Computed values

Calculations on Ag2GaAlO4 [No. 82] with HSE06 yield a calculated band gap Eg of 2.00 eV. With HSE06, we obtain for rock-salt LiF a calculated band gap Eg of 11.67 eV. In the lab, it shows a band gap of 14.2 eV. With r²SCAN+rVV10, we obtain for Ra2MgSb2 [No. 72] a calculated band gap Eg of 1.01 eV. Calculations on La2Au4InAl3 [No. 115] with r2SCAN yield a calculated band gap Eg of 0.00 eV. Calculations on MnAu4Zn [No. 12] with r2SCAN yield a calculated band gap Eg of 0.00 eV. Calculations on YScBr6 [No. 5] with HSE06 yield a calculated band gap Eg of 4.31 eV. With r²SCAN+rVV10, we obtain for C10H8N4O3S [No. 4] a calculated band gap Eg of 3.47 eV. Calculations on α-LiAlO2 with GW (G₀W₀@r²SCAN) yield a calculated band gap Eg of 10.10 eV. With HSE06, we obtain for Na4PdTi3S8 [Pm] a calculated band gap Eg of 0.30 eV. With HSE06, we obtain for C17H12O4 [P-1] a calculated band gap Eg of 3.47 eV. Calculations on CaNbRh [No. 129] with r²SCAN+rVV10 yield a calculated band gap Eg of 0.00 eV. Calculations on KLi4Ag3Cl12 [No. 204] with HSE06 yield a calculated band gap Eg of 0.00 eV.